First-principles data

CaMgNb2P4 (space group P4/mmm), on the lattice of CaMgTi2P4
functional: MACE-MPA-0 (machine-learned potential)
shear modulus (Hill average): 54.02 GPa
Young's modulus (Hill average): 136.3 GPa
elastic constant C11: 221.9 GPa
elastic constant C12: 29.53 GPa
elastic constant C13: 27.84 GPa
elastic constant C33: 242.2 GPa

manganese metastannate (MnSnO<sub>3</sub>) (space group R3c)
functional: PET-OMat-S (machine-learned potential)
shear modulus (Hill average): 69.96 GPa
Young's modulus (Hill average): 181.9 GPa
Poisson's ratio (Hill average): 0.300
longitudinal speed of sound in a polycrystal: 6.402 km/s
transverse speed of sound in a polycrystal: 3.420 km/s
elastic Debye temperature: 492.7 K

ordered Sc<sub>0.5</sub>In<sub>0.5</sub>N (space group R-3m)
functional: PET-MAD-S 1.6+D3(BJ) (machine-learned potential)
shear modulus (Hill average): 119.4 GPa
Young's modulus (Hill average): 299.0 GPa
elastic constant C11: 396.4 GPa
elastic constant C12: 113.3 GPa
elastic constant C13: 100.6 GPa
elastic constant C33: 384.4 GPa

CSi<sub>2</sub> (space group P-3m1)
functional: GFN1-xTB (tight binding)
shear modulus (Hill average): 65.33 GPa
Young's modulus (Hill average): 167.7 GPa
elastic constant C11: 204.9 GPa
elastic constant C12: 37.86 GPa
elastic constant C13: 104.5 GPa
elastic constant C33: 336.0 GPa

TaTiSi (space group Pnma)
functional: MACE-MPA-0 (machine-learned potential)
shear modulus (Hill average): 95.13 GPa
Young's modulus (Hill average): 241.8 GPa
Poisson's ratio (Hill average): 0.271
longitudinal speed of sound in a polycrystal: 5.859 km/s
transverse speed of sound in a polycrystal: 3.284 km/s
elastic Debye temperature: 430.8 K

IrCoNi6Si8 (space group Pm)
functional: MACE-MPA-0 (machine-learned potential)
shear modulus (Hill average): 75.84 GPa
Young's modulus (Hill average): 198.3 GPa
Poisson's ratio (Hill average): 0.307
longitudinal speed of sound in a polycrystal: 6.259 km/s
transverse speed of sound in a polycrystal: 3.300 km/s
elastic Debye temperature: 475.4 K

Sn<sub>2</sub>Ag<sub>3</sub>Li<sub>3</sub> (space group Pmm2)
functional: PET-OMAD-S (machine-learned potential)
shear modulus (Hill average): 34.01 GPa
Young's modulus (Hill average): 85.68 GPa

ZnHgCd<sub>3</sub>Se<sub>5</sub> (space group Cc)
functional: Stillinger-Weber (force field)
shear modulus (Hill average): 28.30 GPa
Young's modulus (Hill average): 72.65 GPa
highest zone-centre vibration of the computed cell: 299.8 cm⁻¹
energy relative to the Cm order with 33% unlike pairs: -1.958 meV/atom
Poisson's ratio (Hill average): 0.283
longitudinal speed of sound in a polycrystal: 3.886 km/s

HAlO2 (space group Pnnm)
functional: PBE+D3(BJ)
shear modulus (Hill average): 161.2 GPa
Young's modulus (Hill average): 387.6 GPa
energy relative to the Pnma structure: 27.40 meV/atom
measured: HAlO2 (Pmn21): shear modulus 145.2 GPa (single crystal, Brillouin scattering)

TaSi<sub>2</sub>C<sub>3</sub> (space group P3m1)
functional: PET-OMat-S (machine-learned potential)
shear modulus (Hill average): 107.9 GPa
Young's modulus (Hill average): 273.9 GPa
elastic constant C11: 387.6 GPa
elastic constant C12: 101.3 GPa
elastic constant C13: 95.67 GPa
elastic constant C33: 420.7 GPa

Nb3CrO8 (space group Immm)
functional: SevenNet-l3i5 (machine-learned potential)
shear modulus (Hill average): 63.03 GPa
Young's modulus (Hill average): 169.4 GPa

Cr<sub>3</sub>TiO<sub>6</sub> (space group R3)
functional: PET-OMat-S (machine-learned potential)
shear modulus (Hill average): 88.24 GPa
Young's modulus (Hill average): 221.6 GPa
elastic constant C11: 276.9 GPa
elastic constant C12: 104.7 GPa
elastic constant C13: 94.96 GPa
elastic constant C33: 225.7 GPa

ordered ZnS<sub>0.6</sub>Te<sub>0.4</sub> (space group R3m)
functional: Stillinger-Weber (force field)
shear modulus (Hill average): 35.89 GPa
Young's modulus (Hill average): 96.61 GPa
elastic constant C11: 188.8 GPa
elastic constant C12: 94.71 GPa
elastic constant C13: 68.45 GPa
elastic constant C33: 127.6 GPa

NbVLiNaS<sub>6</sub> (space group R3)
functional: MACE-MPA-0 (machine-learned potential)
shear modulus (Hill average): 13.30 GPa
Young's modulus (Hill average): 33.78 GPa
elastic constant C11: 61.50 GPa
elastic constant C12: 16.98 GPa
elastic constant C13: 8.76 GPa
elastic constant C33: 37.17 GPa

delafossite copper indium oxide (space group R-3m)
functional: PET-MAD-S 1.6 (machine-learned potential)
shear modulus (Hill average): 36.48 GPa
Young's modulus (Hill average): 100.3 GPa
elastic constant C11: 177.2 GPa
elastic constant C12: 77.46 GPa
elastic constant C13: 109.7 GPa
elastic constant C33: 332.9 GPa

Hg4SSe3 (space group Pm)
functional: DFT (PBEsol)
remark: doubtful
shear modulus (Hill average): 13.71 GPa
Young's modulus (Hill average): 37.85 GPa
Poisson's ratio (Hill average): 0.380
longitudinal speed of sound in a polycrystal: 2.998 km/s
transverse speed of sound in a polycrystal: 1.317 km/s
elastic Debye temperature: 145.6 K